When a sheet of WSe2 (+1.2% biaxial strain in its plane) is calculated with GFN1-xTB (tight binding), the strain energy is 3.725 meV/atom and the avg. in-plane σ$_{2D}$ (tension > 0) is 1.492 N/m. We ran r2SCAN+rVV10 on Cu (space group Fm-3m) and found that its density of states within about 0.2 eV of the Fermi energy is 0.284 states/eV per atom, its average v$_F$ is 11.41 10⁵ m/s, its Voigt–Reuss–Hill shear modulus is 60.63 GPa, its Young's modulus (Voigt–Reuss–Hill average) is 162.8 GPa, its C$_{11}$ is 211.8 GPa and its C$_{12}$ is 152.2 GPa. When Cu (Fm-3m) is measured, the shear modulus is 51.12 GPa (single crystal, 0 K, Hill average of ultrasonic pulse-echo single-crystal constants), the Young's modulus is 117 GPa (hard temper), the C11 is 169 GPa and the C12 is 121 GPa (fcc, single crystal).